Crystal, Space group, Method, Volume [Å³ per atom], measured
Fe2GeSi, P21, PET-OMat-S (machine-learned potential), 11.8, -
La-Ag-Mg-In compound La4Ag8Mg3In, Pm-3m, DFT (r2SCAN), 23.6, -
β-tridymite SiO2, -, DFT (LDA), 17.0, volume 15.23 Å³/atom (diffraction)
3C-SiC, -, PBEsol+D3(BJ), 10.3, volume 10.35 Å³/atom (diffraction)